Simulation summary

Ni8AuInSn2 (P3m1, #156), at 16 GPa by SevenNet-l3i5 (machine-learned potential) -> mean atomic volume 12.7 Å3/atom
Mn7Co (R-3m) by PBEsol -> mean atomic volume 10.8 Å3/atom
Au2InBi2 (P21/m, #11) by r2SCAN (remark: doubtful) -> near-Fermi-level density of states (DOS, window half-width ≈ 0.2 eV) 0.344 states/eV per atom
Rh5Al3 (Cmmm, #65), under biaxial strain of +1% in the (010) plane by HSE12 -> near-Fermi-level density of states (DOS, window half-width ≈ 0.2 eV) 0.287 states/eV per atom, strain energy 3.373 meV per atom, half-trace of the in-plane stress tensor (compression negative) 3.904 GPa
Ti2Zr2Se7Te (Pm) by r²SCAN+D3(BJ) -> mean distance d_avg of the 6 nearest atoms from the Ti site 2.611 Å
CB4Cl6O (R3m, #160), +1.5% shear deformation between [0001] and [11-20] by HSE06+D3 (remark: doubtful) -> mh* (harmonic average over directions) 4.309 m0
Mg2AgAlTe4 (I-42m, #121), under biaxial strain of -1% in the (100) plane by BEEF-vdW -> mh* (harmonic average over directions) 0.426 m0, strain energy 0.785 meV per atom, half-trace of the in-plane stress tensor (compression negative) -0.406 GPa
C8H18As2O4 (C2/m) by r²SCAN+D3(BJ) -> mean distance d_avg of the 2 nearest atoms from the As site 1.740 Å
InB4P3N2 (R3m, #160) by r²SCAN+rVV10 -> near-Fermi-level density of states (DOS, window half-width ≈ 0.2 eV) 0.121 states/eV per atom
CBrN (Pmmn, #59) by HSE06+D3 -> mean atomic volume 24.0 Å3/atom
VPt3Se5Te3 (P3m1, #156) by HSE03 -> magnetization M 0.14 μ_B/atom
Nb3Al2 (P4/mbm, #127) by PBEsol (remark: without LO-TO splitting) -> maximum zone-center phonon frequency (no LO-TO splitting) 478 cm⁻¹
NbIrGe (P-42m) by PBEsol -> mean atomic volume 18.0 Å3/atom [experimental value: NbIrGe (Pnma): volume = 15.52 Å³/atom (diffraction)]
Ti2Co3Ir (R-3m, #166), +2.25% shear deformation between [11-20] and [0001] by PET-OMAD-S (machine-learned potential) -> strain energy 2.397 meV per atom, shearing stress (τ) 2.682 GPa
Ag4TeSe2 (P1) by r2SCAN -> near-Fermi-level density of states (DOS, window half-width ≈ 0.4 eV) 0.109 states/eV per atom
Mo2IrPt5 (Amm2, #38), under biaxial strain of +2% in the (001) plane by PET-OMat-S (machine-learned potential) -> strain energy 16.00 meV per atom, half-trace of the in-plane stress tensor (compression negative) 8.040 GPa
Ba2Sr4N3H3 (C2/m, #12), +1.5% biaxial (010) strain at constant perpendicular cell length by r²SCAN+rVV10 -> CBM effective mass 0.59 m0
Ca2SrUO6 (R-3, #148) by PBEsol+U+D4 -> polycrystalline shear modulus in the Voigt-Reuss-Hill approximation 47.99 GPa, E_VRH 124.8 GPa, elastic constant C11 186.4 GPa, elastic constant C12 86.28 GPa, elastic constant C13 63.12 GPa
Fe3Co3Ni (I4mm), +2.4% biaxial strain in the (110) plane by r2SCAN -> magnetization M 2.07 μ_B/atom
UWB4 (Cmmm, #65) by LDA (remark: doubtful: it includes the strain energy of another functional's geometry) -> ΔEf -0.49 eV per atom
CS2 (Pbcn, #60), at 1 GPa by rVV10 (remark: doubtful) -> CBM effective mass 1.08 m0
Ca2BiNbO6 (C2/m, #12), uniaxial strain ∥ [010]: -1% by LDA -> theoretical Eg 1.84 eV
FeRu3 (Pmm2, #25) by PBEsol -> near-Fermi-level density of states (DOS, window half-width ≈ 0.2 eV) 0.924 states/eV per atom, mean Fermi speed 4.304 10⁵ m/s, polycrystalline shear modulus in the Voigt-Reuss-Hill approximation 198.0 GPa, E_VRH 497.0 GPa, νH 0.255, aggregate compressional wave velocity VP 7.124 km/s
Zr4S2Se5Te (P3m1, #156) by LDA+SOC -> near-Fermi-level density of states (DOS, window half-width ≈ 0.4 eV) 0.218 states/eV per atom